Simulation summary

DFT-PBEsol run on LuPd2Si2 in I4/mmm, tetragonal finished: density of electronic states g(E) within roughly 0.2 eV on either side of the Fermi level = 0.495 states/eV per atom, isotropic shear modulus μ (Hill approximation) = 52.40 GPa, Young's modulus (Voigt–Reuss–Hill average) = 140.6 GPa, stiffness matrix element C11 = 201.5 GPa, stiffness matrix element C12 = 89.14 GPa, stiffness matrix element C13 = 135.1 GPa
DFT-PBE run on LaPd2Ge2 in I4/mmm finished: density of electronic states g(E) within roughly 0.2 eV on either side of the Fermi level = 0.522 states/eV per atom
DFT-r2SCAN run on Au3Pb in Pm-3m finished: density of electronic states g(E) within roughly 0.2 eV on either side of the Fermi level = 0.309 states/eV per atom, avg. Fermi velocity vF = 9.294 10⁵ m/s
DFT-PBE run on PtCu2Al in Fm-3m, cubic finished: density of electronic states g(E) within roughly 0.2 eV on either side of the Fermi level = 0.320 states/eV per atom, avg. Fermi velocity vF = 10.22 10⁵ m/s
PBEsol+D3(BJ) run on NaZnSb in P4/nmm finished: density of electronic states g(E) within roughly 0.2 eV on either side of the Fermi level = 0.109 states/eV per atom
DFT (LDA) run on alpha′-Ag3In, at 7.5 GPa (remark: doubtful) finished: density of electronic states g(E) within roughly 0.2 eV on either side of the Fermi level = 0.267 states/eV per atom
DFT-PBEsol run on TiGa2 in P6/mmm, hexagonal finished: density of electronic states g(E) within roughly 0.2 eV on either side of the Fermi level = 0.884 states/eV per atom, avg. Fermi velocity vF = 2.711 10⁵ m/s, largest on-site spin moment = 0.213 μB
DFT-r2SCAN run on LaAl2Ge2 in P-3m1, trigonal finished: density of electronic states g(E) within roughly 0.2 eV on either side of the Fermi level = 0.346 states/eV per atom, direction-averaged ωp = 4.364 eV, Drude ħω_p (ab-plane component) = 5.183 eV, ħω_p,c = 1.846 eV, orientationally averaged ρλ figure of merit = 18.61 10⁻¹⁶ Ω m², bulk resistivity × MFP, basal plane = 13.51 10⁻¹⁶ Ω m²
DFT (LDA) run on Co2ZrSi2 in I4/mmm, tetragonal finished: density of electronic states g(E) within roughly 0.2 eV on either side of the Fermi level = 0.510 states/eV per atom
DFT (LDA) run on MoNb2N3 in P-6m2, hexagonal finished: density of electronic states g(E) within roughly 0.2 eV on either side of the Fermi level = 0.376 states/eV per atom
PW91 run on LaIrSi3 in I4mm, tetragonal finished: density of electronic states g(E) within roughly 0.2 eV on either side of the Fermi level = 0.320 states/eV per atom
PBE+D3(BJ) run on SrCuP in P63/mmc, on the lattice of CaCuP (remark: doubtful) finished: density of electronic states g(E) within roughly 0.2 eV on either side of the Fermi level = 0.063 states/eV per atom
DFT-r2SCAN run on bcc Li, -1.5% biaxial strain in the (111) plane finished: density of electronic states g(E) within roughly 0.2 eV on either side of the Fermi level = 0.437 states/eV per atom, avg. Fermi velocity vF = 9.265 10⁵ m/s, direction-averaged ωp = 7.009 eV, Drude ħω_p (ab-plane component) = 7.040 eV, ħω_p,c = 6.946 eV, orientationally averaged ρλ figure of merit = 9.525 10⁻¹⁶ Ω m²; vs measured: unstrained Li (Im-3m): plasma energy 6.4 eV (by fitting optical data), plasma energy 6.4 eV (Drude fit to optical data)
DFT-r2SCAN run on AuY in Pm-3m, cubic, on the lattice of MgY finished: density of electronic states g(E) within roughly 0.2 eV on either side of the Fermi level = 0.622 states/eV per atom, avg. Fermi velocity vF = 6.143 10⁵ m/s, direction-averaged ωp = 4.987 eV, orientationally averaged ρλ figure of merit = 13.87 10⁻¹⁶ Ω m²
DFT-PBE run on D022 NbAl3 in I4/mmm finished: density of electronic states g(E) within roughly 0.2 eV on either side of the Fermi level = 0.132 states/eV per atom
DFT-r2SCAN run on MoIr in P-3m1, trigonal finished: density of electronic states g(E) within roughly 0.2 eV on either side of the Fermi level = 0.724 states/eV per atom, avg. Fermi velocity vF = 5.212 10⁵ m/s, direction-averaged ωp = 6.636 eV, Drude ħω_p (ab-plane component) = 7.343 eV, ħω_p,c = 4.925 eV, orientationally averaged ρλ figure of merit = 7.110 10⁻¹⁶ Ω m²
DFT-PBEsol run on ScPt in Pm-3m, cubic, on the lattice of ScCu finished: density of electronic states g(E) within roughly 0.2 eV on either side of the Fermi level = 0.621 states/eV per atom, direction-averaged ωp = 7.572 eV, orientationally averaged ρλ figure of merit = 6.798 10⁻¹⁶ Ω m²
DFT-PBEsol run on HfZr2N3 in I4/mmm, tetragonal finished: density of electronic states g(E) within roughly 0.2 eV on either side of the Fermi level = 0.306 states/eV per atom, isotropic shear modulus μ (Hill approximation) = 164.9 GPa, Young's modulus (Voigt–Reuss–Hill average) = 412.6 GPa, stiffness matrix element C11 = 487.4 GPa, stiffness matrix element C12 = 229.7 GPa, stiffness matrix element C13 = 111.5 GPa
DFT-r2SCAN run on Cu2PdH2 in I4/mmm, tetragonal, on the lattice of Li2PdH2 finished: density of electronic states g(E) within roughly 0.2 eV on either side of the Fermi level = 0.207 states/eV per atom
AM05 run on hexagonal close-packed Lu finished: density of electronic states g(E) within roughly 0.2 eV on either side of the Fermi level = 1.625 states/eV per atom, avg. Fermi velocity vF = 3.120 10⁵ m/s
DFT-r2SCAN run on W7Ta in P-4m2, tetragonal finished: density of electronic states g(E) within roughly 0.2 eV on either side of the Fermi level = 0.395 states/eV per atom, isotropic shear modulus μ (Hill approximation) = 131.3 GPa, Young's modulus (Voigt–Reuss–Hill average) = 344.0 GPa, stiffness matrix element C11 = 600.8 GPa, stiffness matrix element C12 = 156.3 GPa, stiffness matrix element C13 = 153.1 GPa
DFT (LDA) run on Lu3PbC in Pm-3m, cubic, on the lattice of Sc3PbC finished: density of electronic states g(E) within roughly 0.2 eV on either side of the Fermi level = 0.321 states/eV per atom
DFT (LDA) run on LiRuGa2 in Fm-3m, cubic finished: density of electronic states g(E) within roughly 0.2 eV on either side of the Fermi level = 0.400 states/eV per atom, avg. Fermi velocity vF = 7.325 10⁵ m/s
rev-vdW-DF2 run on rock-salt ZrC in Fm-3m, +2.25% biaxial strain in the (001) plane, other dimensions held finished: density of electronic states g(E) within roughly 0.2 eV on either side of the Fermi level = 0.155 states/eV per atom, avg. Fermi velocity vF = 5.525 10⁵ m/s, E_strained − E_unstrained = 22.45 meV/atom, direction-averaged in-plane stress σip (positive for tension) = 11.69 GPa
DFT (LDA) run on Nb2CSn MAX phase finished: density of electronic states g(E) within roughly 0.2 eV on either side of the Fermi level = 0.426 states/eV per atom
SCAN run on 3R-CaGe2 finished: density of electronic states g(E) within roughly 0.2 eV on either side of the Fermi level = 0.152 states/eV per atom, avg. Fermi velocity vF = 4.500 10⁵ m/s
DFT-r2SCAN run on L12 Ni3Ge in Pm-3m, cubic, at 4 GPa (remark: doubtful) finished: density of electronic states g(E) within roughly 0.2 eV on either side of the Fermi level = 0.476 states/eV per atom
DFT-r2SCAN run on Mg2FeBr6 in Fm-3m, cubic finished: density of electronic states g(E) within roughly 0.2 eV on either side of the Fermi level = 0.459 states/eV per atom, spin polarisation near the Fermi level = -80.23 %, largest on-site spin moment = 3.777 μB
r²SCAN+rVV10 run on Ba2N in R-3m, rhombohedral, at 2 GPa finished: density of electronic states g(E) within roughly 0.2 eV on either side of the Fermi level = 0.596 states/eV per atom, avg. Fermi velocity vF = 2.939 10⁵ m/s
DFT-PBEsol run on breithauptite (NiSb) finished: density of electronic states g(E) within roughly 0.2 eV on either side of the Fermi level = 0.521 states/eV per atom, avg. Fermi velocity vF = 6.581 10⁵ m/s, isotropic shear modulus μ (Hill approximation) = 56.72 GPa, Young's modulus (Voigt–Reuss–Hill average) = 148.6 GPa, stiffness matrix element C11 = 196.8 GPa, stiffness matrix element C12 = 105.3 GPa
DFT-PBEsol run on rock-salt LaS in Fm-3m, cubic finished: density of electronic states g(E) within roughly 0.2 eV on either side of the Fermi level = 0.550 states/eV per atom, avg. Fermi velocity vF = 7.179 10⁵ m/s, direction-averaged ωp = 5.877 eV, orientationally averaged ρλ figure of merit = 10.93 10⁻¹⁶ Ω m²
SCC-DFTB (tight binding) run on Ag in Fm-3m, +3% shear strain between [001] and [110] finished: density of electronic states g(E) within roughly 0.2 eV on either side of the Fermi level = 0.335 states/eV per atom, avg. Fermi velocity vF = 11.68 10⁵ m/s, E_strained − E_unstrained = 0.023 meV/atom, shear stress component = 0.351 GPa